C15 ZrZn2 / r2SCAN+rVV10 / Zr spin magnetic moment ms: 0.69 μB
ErBiW2O9 in Pnma / PBE / lattice parameter along the a axis: 32.357 angstrom / b lattice parameter: 5.696 angstrom / unit-cell parameter c: 3.959 angstrom [observed: a = 32.112, b = 5.64, c = 3.958 Å (293 K, diffraction, on the paper's own axes)]
MgAgAs-type HfNiSn / vdW-DF-cx / K0: 140 GPa
orthorhombic perovskite SrPbO3 / r2SCAN+D4 / V/N: 15 A^3/atom [observed: volume = 14.54 Å³/atom (diffraction)]